Simulation summary

Formula  Space group  System  Theory  Remark  Result  measured
B-type Sc2O3  C2/m  at 3 GPa  rigid-ion Morse (force field)  -  cell volume per atom 11 Å³ per atom  Sc2O3 (Ia-3) at ambient pressure: volume = 11.89 Å³/atom (296 K, diffraction)
Ir2Cu2Al3  I4mm  -  PET-OMat-S (machine-learned potential)  -  second-order elastic constant C44 105.8 GPa; Poisson's ratio (Voigt–Reuss–Hill average) 0.335  -
Al3MnSi2Zr3  P-62m, hexagonal  -  hybrid DFT (HSE06)  without LO-TO splitting  maximum zone-center phonon frequency (no LO-TO splitting) 386 1/cm  -
At2CIn2  P-3m1, trigonal  -  OFR2  -  electronic DOS in a window of about ±0.2 eV centered on the Fermi energy 0.346 states/eV per atom  -
thiourea (CH4N2S)  Pnma, orthorhombic  -1.2% axial strain in the [001] direction  HSE06+D3  doubtful: the cell may not be fully relaxed  c 5.416 Å; mean transverse normal strain 0.513 %  CH4N2S (Pnma): a = 7.657, b = 8.588, c = 5.485 Å (diffraction, on the paper's own axes)
GaLiPtTi  F-43m, cubic  -  DFT-PBEsol  -  calculated bandgap energy 1.1 eV  -
Cl2Yb  P-3m1, trigonal  -  r2SCAN+D3(BJ)  doubtful: two programs disagree under rVV10  hole effective mass (harmonic mean over directions) 9.304 m_e  -
MnPdNi  C2/m  at 7.5 GPa  SevenNet-l3i5 (machine-learned potential)  doubtful: it relaxed to a cell whose proportions differ from the given one's by over 8%  cell volume per atom 12 Å³ per atom  -
Cs2F4Mn  I4/mmm, tetragonal  -  hybrid DFT (HSE06)  -  magnetic moment 0.0 μB/atom  -
SnTa3Se6Te2  P3m1  at 4.5 GPa  rev-vdW-DF2  -  cell volume per atom 22 Å³ per atom  -
Se2Zr  -  atomically thin sheet, fixed ZrS2 cell  hybrid DFT (HSE06)  -  ionisation energy 5.8 eV  -
WMoRuNi  Pmm2  -  DFT (r2SCAN)  -  electronic DOS in a window of about ±0.2 eV centered on the Fermi energy 0.923 states/eV per atom; avg. Fermi velocity v_F 3.542 10⁵ m/s  -
CoGe2Ni7Si2  Pm, monoclinic  -  DFT (r2SCAN)  -  cell volume per atom 11 Å³ per atom  -
BaCu2GeS4  I-42m, tetragonal  -  hybrid DFT (HSE06)  -  E_form -0.9 eV atom⁻¹  -
C49 Si2Ti  Cmcm, orthorhombic  -  PET-OMat-S (machine-learned potential)  -  cell volume per atom 14 Å³ per atom  Si2Ti (Fddd): volume = 14.14 Å³/atom (diffraction)
GaO6ScW  P-31c, trigonal  -  vdW-DF-cx  -  calculated E_g (direct) 2.657 eV  -
B4C4CaSr  P4/mcc, tetragonal  -  DFT-PBEsol  -  calculated bandgap energy 0.4 eV  -
Ag3BiSe4  Pmm2, orthorhombic  -  SevenNet-0 (machine-learned potential)  -  ΔE vs. I-42m order 16.42 meV atom⁻¹  -
NbP2  C2/m, monoclinic  (010) in-plane biaxial strain of -3%  DFT (r2SCAN)  -  largest Nb–ligand distance in the first coordination shell 3.364 Å; lattice strain Δd/d_0 of the (010) planes 2.163 %  -
CuSiTi  P6_3/mmc, hexagonal  -  HSE12s  -  electronic DOS in a window of about ±0.2 eV centered on the Fermi energy 0.293 states/eV per atom; G_Hill 88.57 GPa; E_VRH 223.9 GPa; second-order elastic constant C11 294.5 GPa; second-order elastic constant C12 110.2 GPa; second-order elastic constant C13 98.75 GPa  -
C15H15N3O2  P-1, triclinic  -  rVV10  -  cell volume per atom 9 Å³ per atom  volume = 9.46 Å³/atom (120 K, diffraction)
spinel CuRh2S4  Fd-3m  -  DFT-PBEsol  -  ρ_calc 5.748 g/cm³; average nearest-neighbor distance 2.283 Å; a-axis lattice constant 9.722 Å; mean Cu-site bond distance (CN = 4) 2.258 Å  density = 5.48 g/cm³ (cuprorhodisite), a = 9.79 Å (cubic spinel, ceramic, X-ray diffraction)
C4H20B4Cl2N2O6  P-1, triclinic  3 GPa  rVV10  doubtful  conduction-band effective mass 9.08 m_e  -
SiS2  Pa-3  -  DFT (LDA)  -  cell volume per atom 15 Å³ per atom  SiS2 (I-42d): volume = 21.34 Å³/atom (diffraction)
AgCu6Ni  Pmm2, orthorhombic  -  DFT (r2SCAN)  -  largest Ni–ligand distance in the first coordination shell 2.616 Å  -
Au4CaPt2  I4/mmm, tetragonal  -2.4% axial strain in the [110] direction  hybrid DFT (HSE06)  -  electronic DOS in a window of about ±0.2 eV centered on the Fermi energy 0.279 states/eV per atom; elastic strain energy 5.588 meV atom⁻¹; uniaxial stress (tension positive) -4.049 GPa  -
HgS2Se2Zn3  Pmm2, orthorhombic  -  HSE12s  without LO-TO splitting  maximum zone-center phonon frequency (no LO-TO splitting) 306 1/cm  -
Ni5PdAl2  I4/mmm  -  DFT-PBEsol  -  electronic DOS in a window of about ±0.2 eV centered on the Fermi energy 0.877 states/eV per atom; spin polarization near the Fermi level -40.31 %; largest on-site spin moment 0.287 μ_B  -
Co6PdPt5  Immm, orthorhombic  (001) in-plane biaxial strain of +0.8%  DFT-PBEsol  -  largest Pd–ligand distance in the first coordination shell 2.645 Å; lattice strain Δd/d_0 of the (001) planes -0.857 %  -
NiSSi  Pca2_1, orthorhombic  -  DFT-PBEsol  -  E_form -0.5 eV atom⁻¹  -
AsMgPSi  C2, monoclinic  C2-ordered  hybrid DFT (HSE06)  -  ρ_calc 2.993 g/cm³; average nearest-neighbor distance 2.354 Å; a-axis lattice constant 8.215 Å; cell length b 10.40 Å; c 8.223 Å; β (conventional cell) 90.01 deg  -
BaO3Si  P2_12_12_1, orthorhombic  1.5 GPa  hybrid DFT (HSE06)  -  calculated bandgap energy 6.4 eV  -